DFT (LDA) predicts that VTaF (Cm) (+1% biaxial strain in the (001) plane) has a maximum distance from V to its first-shell neighbors of 2.181 Å and a strain perpendicular to the (001) plane of -0.714 %.
rSCAN predicts that Al4TeSeS2 (Pm) has a calculated min. direct gap of 1.935 eV.
DFT-PBEsol predicts that Pb2Hg3K2S8 (C2) has an E_f of -0.4 eV/atom.
DFT-PBEsol gives WSiC2 (P3m1) (+2.25% biaxial strain in the (0001) plane) a cell volume per atom of 12 A^3/atom.
AM05 predicts that VNb2HfC4 (R3m) (+1% biaxial strain in the (0001) plane) has an electronic density of states near the Fermi level (within about 0.2 eV) of 0.427 states/eV per atom.
DFT-r2SCAN predicts that a two-dimensional (2D) nanosheet of InSbTe3 (on the lattice of BiSbTe3) (remark: doubtful) has an E_vac − E_VBM of 5.2 eV.
DFT-PBEsol predicts that Al2Cr3TiC2 (P3m1) (+2.4% uniaxial strain along [11-20], other dimensions held) has an electronic density of states near the Fermi level (within about 0.2 eV) of 0.617 states/eV per atom, an elastic strain energy of 6.957 meV per atom and a uniaxial stress (tension positive) of 8.045 GPa.
PBE+D3(BJ) gives Pt3NbSSe7 (Pm) a cell volume per atom of 20 A^3/atom.
GFN1-xTB (tight binding) gives ordered Ge0.125Si0.875 (R3m) (-4.5% biaxial strain in the (0001) plane) an elastic strain energy of 54.65 meV per atom and a mean biaxial stress (tension positive) of -9.241 GPa.
DFT-PBEsol predicts that PbTl4Te3 (I4/mcm) has a cell volume per atom of 31 A^3/atom. Experimentally, PbTl4Te3 (I4/mcm) has a volume of 31.96 Å³/atom (diffraction).
optB86b-vdW predicts that alpha-SnCsBr3 has a directional harmonic mean hole mass ⟨1/m_h*⟩⁻¹ of 0.058 m0.
DFT (LDA) predicts that Sn3TiS8 (R-3m) (+2% uniaxial strain along [11-20]) has a cell volume per atom of 22 A^3/atom.
GLLB-SC predicts that Ge2Sb2Se2Te3 (Cm) (remark: doubtful) has a calculated band gap of 0.6 eV.
DFT-PBEsol gives NiBaS2 (P4/nmm) a unit cell dimension a of 4.339 Å, a length of lattice vector c of 8.760 Å, a D_calc of 5.237 g/cm³, an average nearest-neighbor distance of 2.479 Å, a shortest Ba nearest-neighbour distance of 3.094 Å and a maximum distance from Ba to its first-shell neighbors of 3.590 Å. Experiment gives NiBaS2 (P4/nmm) a = 4.44, c = 8.912 Å (300 K, synchrotron powder XRD) and a density of 4.93 g/cm³ (tetragonal, single crystal, from cell volume, X-ray).
DFT-PBE gives Mg2ZnO3 (C2/m) (+1.5% biaxial strain in the (001) plane, other dimensions held) an average nearest-neighbor distance of 2.148 Å, a shortest O nearest-neighbour distance of 2.131 Å and a maximum distance from O to its first-shell neighbors of 2.184 Å.
SevenNet-l3i5 (machine-learned potential) predicts that rock salt HfC (+0.5% uniaxial strain along [001]) has an elastic strain energy of 0.439 meV per atom and a uniaxial stress (tension positive) of 2.218 GPa.
EAM (force field) gives AlCo3Pd3Fe (P-4m2) an elastic stiffness coefficient c44 of 77.23 GPa.
PET-MAD-S 1.6 (machine-learned potential) predicts that InScAl2O6 (P21/c) (+1% biaxial strain in the (001) plane, other dimensions held) (remark: without LO-TO splitting) has a maximum zone-center phonon frequency (no LO-TO splitting) of 798 cm-1.
PET-OMat-S (machine-learned potential) gives α-quartz SiO2 (P3121) a cell volume per atom of 13 A^3/atom. As measured, it has a volume of 13.03 Å³/atom (diffraction).
DFT-PBE gives Cu3Au-type InPt3 an elastic stiffness coefficient c44 of 85.26 GPa, a Hill-averaged Poisson ratio of 0.346, an aggregate compressional wave velocity V_P of 4.074 km/s, a v_t (polycrystal) of 1.974 km/s and a θ_D from elastic constants of 258.4 K. In the lab, it shows a Debye temperature of 272 K (Cu3Au type, calorimetric, extrapolated to 0 K).
PET-OMat-S (machine-learned potential) gives NbZrN2 (P4/mmm) (-4.5% biaxial strain in the (001) plane, other dimensions held) an elastic strain energy of 114.1 meV per atom and a mean biaxial stress (tension positive) of -40.44 GPa.
DFT-PBEsol gives TaHfSi2 (R-3m) (-1% uniaxial strain along [11-20]) a unit cell dimension a of 3.662 Å, a length of lattice vector c of 18.20 Å, a D_calc of 9.862 g/cm³, an average nearest-neighbor distance of 2.577 Å, a shortest Hf nearest-neighbour distance of 2.633 Å and a maximum distance from Hf to its first-shell neighbors of 2.636 Å.
rSCAN gives PtVSi (P63/mmc) (+1.5% biaxial strain in the (0001) plane, other dimensions held) a magnetization M of 0.8 μB per atom.
SevenNet-0 (machine-learned potential) predicts that YInGa2O6 (R3) (+1% biaxial strain in the (10-10) plane) has a cell volume per atom of 12 A^3/atom.